Computed values

TiPtGe (space group P-6m2) by r2SCAN meta-GGA -> ρ(300 K) 37.6 μΩ-cm [lab value: TiPtGe (Pnma): resistivity 1085 μΩ cm (polycrystal, 300 K, four-probe)]
tetragonal W5Nb3 (space group P-4m2) by DFT (PBEsol) -> formation energy per atom 0.16 eV per atom
monoclinic Fr2Ag5AuS4 (space group C2/m) by DFT (PBEsol) (remark: doubtful) -> average electron effective mass 0.44 m_e
tetragonal LaTeBr (space group P4/nmm) by PET-OMAD-S (machine-learned potential) (remark: without LO-TO splitting) -> ω_max(Γ) 152 cm⁻¹
tetragonal YTiPO (space group P4/nmm) by rMS-RPBEl (remark: doubtful: it includes the strain energy of another functional's geometry) -> formation energy per atom -2.08 eV per atom
rhombohedral CuSnPTe (space group R3m), on the lattice of CuSnAsTe by HSE06 hybrid DFT -> electronic density of states near the Fermi level (within about 0.2 eV) 0.134 states/eV per atom
beta-diniobium nitride (space group P-31m) by PET-MAD-S 1.6 (machine-learned potential) -> average volume per atom 13.5 Å^3/atom
hexagonal PbGe5 (space group P63mc) by r2SCAN meta-GGA (remark: without LO-TO splitting) -> ω_max(Γ) 269 cm⁻¹
orthorhombic Li2AgAuHfS4 (space group I222) by DFT-LDA -> hole conductivity effective mass (directional harmonic mean) 0.702 m_e
antiperovskite Sr3PbO by r2SCAN+rVV10 (remark: doubtful: the gap is so narrow that the bands may be crossed or inverted) -> computed E_g (direct) 0.019 eV
tetragonal Rb2NaAuO (space group P4/mmm) by SOGGA11 -> computed E_g (direct) 0.910 eV
rhombohedral NiPtBr6 (space group R-3) by HSE06 hybrid DFT (remark: not the ground state; without LO-TO splitting) -> ω_max(Γ) 224 cm⁻¹